{"formula": "cobalt disilicide (CoSi2)", "sg": "I4/mcm, #140", "xc": "MS2", "density of states within about 0.4 eV of the Fermi level [states/eV per atom]": 0.327}
{"formula": "L12 ZrRh3", "sg": "Pm-3m", "case": "+3.6% biaxial strain in the (111) plane, other dimensions held", "xc": "HSE06 hybrid DFT", "remark": "without LO-TO splitting", "top optical phonon [cm⁻¹]": 194}
{"formula": "Fe2CoPt3", "sg": "P2/m, #10", "xc": "DFT (PBEsol)", "net moment [μB per atom]": 1.46}
{"formula": "TaNiSi", "sg": "F-43m, #216", "case": "at 5 GPa", "xc": "HSE06 hybrid DFT", "theoretical band gap [eV]": 0.00}
{"formula": "SrBi2O4", "sg": "C2/m, #12", "case": "uniaxially strained by -2% along [001]", "xc": "vdW-DF-cx", "theoretical smallest direct gap [eV]": 2.734}
{"formula": "ZnO", "sg": "F-43m", "case": "+2.4% uniaxial strain along [001], other dimensions held", "xc": "DFT-LDA", "remark": "without LO-TO splitting", "top optical phonon [cm⁻¹]": 397, "experiment": "unstrained ZnO (P63mc): highest zone-centre phonon = 551.7 cm⁻¹ (single crystal, 10 K, inelastic neutron scattering)"}
{"formula": "Nb2MoRu4Rh", "sg": "P4/mmm, #123", "xc": "MACE-MPA-0 (machine-learned potential)", "lowest optical phonon at the zone centre (negative if imaginary) [cm⁻¹]": 57.21}
{"formula": "TiNiGe", "sg": "P-6m2", "case": "on the lattice of TiIrGe", "xc": "HSE06 hybrid DFT", "density of states within about 0.2 eV of the Fermi level [states/eV per atom]": 0.262, "spin polarisation near the Fermi level [%]": -2.02}